{"compound": "Hf12Sn3TcO32", "space_group": "C2", "method": "r2SCAN", "mean atomic volume [Å³/atom]": 12.1}
{"compound": "TaPd5Au2", "space_group": "I4/mmm", "method": "r2SCAN", "mean atomic volume [Å³/atom]": 15.7}
{"compound": "ZrTi2Al", "space_group": "Amm2", "method": "r2SCAN", "mean atomic volume [Å³/atom]": 18.2}
{"compound": "CaMg4Sn2", "space_group": "P4_2/mnm", "method": "r2SCAN", "mean atomic volume [Å³/atom]": 25.3}
{"compound": "Ca3PdGe3", "space_group": "C2/m", "method": "r2SCAN+rVV10", "mean atomic volume [Å³/atom]": 22.3}
{"compound": "LaMg2Cu9", "space_group": "P6_3/mmc", "method": "r2SCAN", "mean atomic volume [Å³/atom]": 14.7}
{"compound": "BaAu2As4", "space_group": "Fddd", "method": "r2SCAN", "mean atomic volume [Å³/atom]": 25.8}
{"compound": "Sr3Bi2Te2S4", "space_group": "R-3m", "method": "vdW-DF-cx", "mean atomic volume [Å³/atom]": 28.8}
{"compound": "LaHf3N5", "space_group": "Cmcm", "method": "r2SCAN", "mean atomic volume [Å³/atom]": 13.2}
{"compound": "NbPt3", "space_group": "Pmmn", "method": "r2SCAN", "mean atomic volume [Å³/atom]": 15.6, "measured": "NbPt3 (P21/m): volume = 15.35 Å³/atom (diffraction)"}
{"compound": "NaV3O8", "space_group": "P2_1/m", "method": "r2SCAN", "mean atomic volume [Å³/atom]": 13.1, "measured": "volume = 14.65 Å³/atom (diffraction)"}
{"compound": "PtGe64", "space_group": "R-3m", "method": "r2SCAN", "mean atomic volume [Å³/atom]": 22.8}
{"compound": "BaTl2Sb", "space_group": "P4/mmm", "method": "r2SCAN+rVV10", "mean atomic volume [Å³/atom]": 32.5}
{"compound": "ZrSnO4", "space_group": "Cmmm", "method": "r2SCAN0", "mean atomic volume [Å³/atom]": 12.3}
{"compound": "Mg5In3", "space_group": "Fmmm", "method": "r2SCAN+rVV10", "mean atomic volume [Å³/atom]": 22.3}
{"compound": "Ag2HgGeS4", "space_group": "Pc", "method": "r2SCAN", "mean atomic volume [Å³/atom]": 23.2}